Simulation summary

Within DFT-PBEsol, tetragonal hafnium zirconium nitride HfZrN2 (P4/nmm) (under biaxial strain of -1.2% in the (110) plane) is found to have an average volume per atom of 11 Å³ per atom.

trigonal AlTa3Co8 intermetallic (P3m1) was studied in DFT (LDA), where its average volume per atom equals 12 Å³ per atom.

tetragonal silver copper sulfide AgCuS (P4/nmm) (under biaxial strain of +1.2% in the (100) plane) was studied in PET-MAD-S 1.6 (machine-learned potential), where its average volume per atom equals 16 Å³ per atom. When unstrained AgCuS (Pmc21) is measured, the volume is 17.58 Å³/atom (13 K, diffraction).

Within PET-OMat-S (machine-learned potential), sarcopside-type Ni3P2O8 (P21/c) (+1% uniaxial strain along [010]) is found to have an average volume per atom of 11 Å³ per atom. When unstrained Ni3P2O8 (P21/c) is measured, the volume is 10.65 Å³/atom (diffraction).

trigonal tin silicide SnSi2 (P3m1) was studied in PET-OMat-S (machine-learned potential), where its average volume per atom equals 25 Å³ per atom.

Within PET-OMat-S (machine-learned potential), orthorhombic RuPtPdNi intermetallic (Pmmm) is found to have an average volume per atom of 14 Å³ per atom.

monoclinic iron magnesium oxide FeMgO2 (C2/m) was studied in DFT-PBEsol (remark: not the ground state), where its average volume per atom equals 9 Å³ per atom.

Mo2As2O (R-3m) was studied in PET-MAD-S 1.6 (machine-learned potential), where its average volume per atom equals 20 Å³ per atom.

Within DFT-PBE, InAu2Sb (P-6m2) is found to have an average volume per atom of 24 Å³ per atom.

Within DFT-PBE, hexagonal titanium molybdenum nitride TiMoN2 (P-6m2) is found to have an average volume per atom of 10 Å³ per atom.

Within PET-OMat-S (machine-learned potential), tetragonal Au2PbGeSe4 (I-4) is found to have an average volume per atom of 29 Å³ per atom.

Within DFT-PBE, clinopyroxene MgGeO3 (C2/c) (at 6 GPa) is found to have an average volume per atom of 11 Å³ per atom. In experiments on MgGeO3 (C2/c) at ambient pressure, the volume is 10.88 Å³/atom (293 K, diffraction).